DFT results

We ran HSE06 on LuAuO2 [P63/mmc] and found that its calculated min. direct gap is 3.58 eV, its theoretical density is 10.62 g/cm3 and its energy above the lowest-energy combination of other phases is 30 meV per atom.

When the magnesium rhodium phosphide MgRh6P4 [P-6m2, #187] is calculated with r2SCAN, the net magnetization is 0.0 μ_B/atom.

When LiFe2F6 [C2] is calculated with r2SCAN+U, the formation enthalpy is -2.7 eV/atom.

We ran r2SCAN on EuCuSn2 [Cmcm] and found that its maximum local magnetic moment is 6.88 Bohr magnetons, its μ_0M is 0.00 T, its magnitude of the spin polarization at the Fermi level is 0.0 % and its energy by which FM order is favored over the best competing order is -9 meV per magnetic atom.

We ran PBE on the titanium oxide Ti9O [C2/m, #12] and found that its total density of states (TDOS) at E_F is 1.03 per eV per atom.

When Cd3AsAt3 [Amm2, #38] is calculated with r2SCAN+rVV10, the theoretical density is 6.21 g/cm3.

When RbZnP [P63/mmc] is calculated with HSE06, the calculated E_gap is 1.5 eV.

We ran a learned potential, quasi-harmonic to first order, on a structure that the potential relaxed and DFT didn't on NaBaTa2O6 [Fm-3m] and found that its thermal expansion coefficient along the c axis at 300 K from a machine-learned potential is 5.0 ppm/K.

When Cs2Pd2TeSe4 [Fmmm, #69] is calculated with r2SCAN, the theoretical density is 5.34 g/cm3, the energy above the lowest-energy combination of other phases is 83 meV per atom and the cohesion energy is 3.14 eV/atom.

When the cesium manganese chromium selenide CsMnCrSe2 [I-4m2, #119] is calculated with r2SCAN, the calculated E_gap is 0.8 eV.

We ran r2SCAN on NaBF4 [P-43m, #215] and found that its formation enthalpy is -3.1 eV/atom. Experiment gives NaBF4 (Cmcm) a formation enthalpy of -1844.7 kJ/mol (298 K).

When double perovskite Ca2ScOsO6 is calculated with r2SCAN with spin-orbit coupling, the θ_cant is 1.67 deg and the weak ferromagnetic moment per magnetic atom is 0.074 Bohr magnetons.

When Eu2SiO4 [P21/m, #11] is calculated with r2SCAN+rVV10, the theoretical density is 6.58 g/cm3, the energy above the lowest-energy combination of other phases is 78 meV per atom and the cohesion energy is 6.22 eV/atom. As measured, Eu2SiO4 (monoclinic, P21/c) has a density of 6.67 g/cm³ (single crystal, 293 K).

When the silver cobalt fluoride Ag3CoF6 [P21/c, #14] is calculated with r2SCAN+U, the theoretical density is 6.03 g/cm3 and the energy above the lowest-energy combination of other phases is -5 meV per atom.

We ran r2SCAN on Sr3Tb2Si3O12 [Pnma, #62] and found that its formation enthalpy is -3.4 eV/atom.

When CaCuBi [P63/mmc] is calculated with PBE, the theoretical density is 6.81 g/cm3, the cohesion energy is 3.14 eV/atom and the total density of states (TDOS) at E_F is 0.06 per eV per atom.

We ran PBE on Li2Nb3B4O3 [P-3m1, #164] and found that its atomic volume is 10 Å³ per atom.

When YNiSi [P4/nmm] is calculated with r2SCAN, the formation enthalpy is -0.8 eV/atom.

When Ca2MnTeO6 [P21/c] is calculated with HSE06, the calculated min. direct gap is 3.18 eV, the theoretical density is 4.90 g/cm3 and the energy above the lowest-energy combination of other phases is 13 meV per atom.

When ZrTiF6 [Fm-3m] is calculated with r2SCAN, the atomic volume is 17 Å³ per atom. Experiment gives ZrTiF6 (Fm-3m) a volume of 17.29 Å³/atom (diffraction).

We ran r2SCAN+U on the strontium chromium chloride Sr2CrCl6 [C2, #5] and found that its theoretical density is 2.54 g/cm3 and its energy above the lowest-energy combination of other phases is 53 meV per atom.

We ran PBE on the Tm-Pt-In compound Tm2Pt2In [P4/mbm, #127] and found that its atomic volume is 22 Å³ per atom.

We ran r2SCAN on the Y-Zn-Sn compound Y4Zn3Sn4 [R3m, #160] (non-spin-polarized) and found that its calculated E_gap is 0.0 eV.

We ran r2SCAN on the Hf-Co compound HfCo8 [I4/mmm, #139] and found that its theoretical density is 10.19 g/cm3, its cohesion energy is 4.92 eV/atom and its total density of states (TDOS) at E_F is 0.727 per eV per atom.